DFT results

According to PW91, a nanosheet of PbSnGeTe$_{4}$ (+1.6% biaxial strain in its plane) (remark: doubtful) has a work function Φ of 5.21 eV. According to PET-OMat-S (machine-learned potential), Pb4ZnS4Se (space group Cm) has a bulk modulus B$_{0}$ of 26 GPa. According to GGA-PBEsol, ZrMoN$_{2}$ (space group P$\bar{3}$m1) has a theoretical band gap E$_{g}$ of 0.00 eV. At the LDA level, Y$_{3}$InN$_{4}$ (space group R$\bar{3}$m) shows a bulk modulus B$_{0}$ of 183 GPa. According to GGA-PBEsol, WS3 (space group Pm-3m) (remark: doubtful: it includes the strain energy of another functional's geometry) has a formation energy from the elements of -0.05 eV per atom. At the GGA-PBE level, WZrN$_{2}$ (space group P6$_{3}$/mmc) shows a density of 11.14 g cm⁻³, a mean nearest-neighbour distance of 2.231 Å, an a-axis length of 2.974 Å, a c lattice constant of 11.80 Å and a mean bond length between the Zr site and its 6 nearest neighbours of 2.333 Å. According to GGA-PBEsol, Cs$_{2}$AgBiIBr$_{5}$ (space group I4mm) (at 6 GPa) has an average electron effective mass of 0.26 m0. According to r²SCAN, Cu$_{3}$Sn (space group P$\bar{6}$m2) (on the lattice of Au3Sn) (remark: doubtful) has a mean Fermi velocity ⟨v$_{F}$⟩ of 10.27 10⁵ m/s. According to HSE06@PBE, Ge$_{7}$Si$_{5}$ (space group Cm) has a theoretical minimum direct band gap of 0.698 eV. According to MACE-MPA-0 (machine-learned potential), InBi (space group P4/nmm) has a volume per atom of 31.8 Å³/atom. In the lab, it shows a volume of 29.88 Å³/atom (diffraction). According to SevenNet-l3i5 (machine-learned potential), GaAl2B2N5 (space group Cm) has a volume per atom of 8.8 Å³/atom. According to SCAN, PtNi$_{3}$ (space group Cmmm) has an average DOS within approximately ±0.2 eV of the Fermi level of 0.870 states/eV per atom, a mean Fermi velocity ⟨v$_{F}$⟩ of 3.168 10⁵ m/s, a spin polarisation in the vicinity of the Fermi level of -62.58 % and a largest on-site spin moment of 0.947 Bohr magnetons.